Computed values

| Compound | Space group | System | measured | Functional | Volume [Å³ per atom] |
|---|---|---|---|---|---|
| Ti3SiO8 | C2/m | - | - | MACE-MPA-0 (machine-learned potential) | 9.9 |
| PbHgTe2 | P3m1 | - | - | DFT (LDA) | 38.5 |
| MnCoNi$_{2}$ | Pmmm | -3% axial strain in the [100] direction | - | SevenNet-l3i5 (machine-learned potential) | 11.1 |
| KTaO3 | Pm-3m | - | volume 12.69 Å³/atom (298 K, diffraction) | DFT-r2SCAN | 12.8 |